GFN1-xTB (tight binding) gives VW$_3$Se$_8$ in #25 ((010)-plane biaxial strain: -1%) a calculated E$_g$ of 0.00 eV.

DFT-PBEsol gives BaSr3Sc2O6 in C2 a calculated E$_g$ of 0.00 eV.

DFT-HSE06 predicts that tetragonal Rh$_2$CoSb has a calculated E$_g$ of 0.00 eV.

N12-SX gives HfTiSSe$_3$ in #6 (under +4.5% shear between [010] and [100]) a calculated E$_g$ of 0.49 eV.

DFT-HSE06 predicts that VMo3Au2 in P1 has a calculated E$_g$ of 0.00 eV.

HSEsol gives Fe$_{13}$Ge$_3$ in #221 (under uniaxial strain of -1.5% in the [110] direction) a calculated E$_g$ of 0.00 eV.

DFT-HSE06 gives cubic LaH$_2$ a calculated E$_g$ of 0.00 eV. In experiments on LaH2 (Fm-3m), the band gap is 0 eV (metallic, no gap).

DFT-PBEsol predicts that AlCo$_3$ in #221 ((001)-plane biaxial strain: +1.5%) has a calculated E$_g$ of 0.00 eV.

PBEsol+DMFT predicts that Fe$_4$CoGa$_2$ in #166 has a calculated E$_g$ of 0.00 eV.

DFT-HSE06 gives SnMo$_3$S$_2$Te$_6$ in #156 a calculated E$_g$ of 0.00 eV.

PBE0 predicts that NaMnO$_2$ in #2 has a calculated E$_g$ of 4.68 eV.

GLLB-SC gives cubic CsPbCl$_3$ ((001)-plane biaxial strain: +0.5%) a calculated E$_g$ of 3.59 eV.

DFT-HSE06 gives Pd3Ni3Ag2AuSn6 in R3 (-1% biaxial strain in the (10-10) plane) a calculated E$_g$ of 0.00 eV.

DFT-PBEsol gives MnFe3Al2 in P-3m1 (remark: doubtful) a calculated E$_g$ of 0.00 eV.

HISS gives ZnMoO$_4$ in #15 a calculated E$_g$ of 4.72 eV. Measurements on ZnMoO4 (wolframite, P2/c) find a band gap of 3.22 eV.

r2SCAN+rVV10 gives ordered GeSe$_{0.25}$S$_{0.75}$ in #6 (Pm ordering, 50% unlike pairs) a calculated E$_g$ of 0.55 eV.